First-principles data

Within HSE (33% exact exchange) with PBEsol spin-orbit shift, AlAs with 42% GaAs, doped with 10^17.7 cm⁻³ Be, grown at 590 °C with anion share 0.7 is found to have an acceptor level E_A of 0.0444 eV.
A neutral O vacancy in TaSbO5 (P-1) was studied in r²SCAN, where its change in net magnetic moment per vacancy equals 0.00 μ_B.
rhombohedral Sc2CBr2 (R-3m, No. 166) was studied in optB86b-vdW, where its V/N equals 19.8 A^3/atom.
When ZrNCl (R-3m) is measured, the smallest direct gap is 3.4 eV (at an unstated temperature, by optical absorption). α-ZrNCl (Pmmn, No. 59) was studied in HSE06, where its calculated E_g^dir equals 2.92 eV.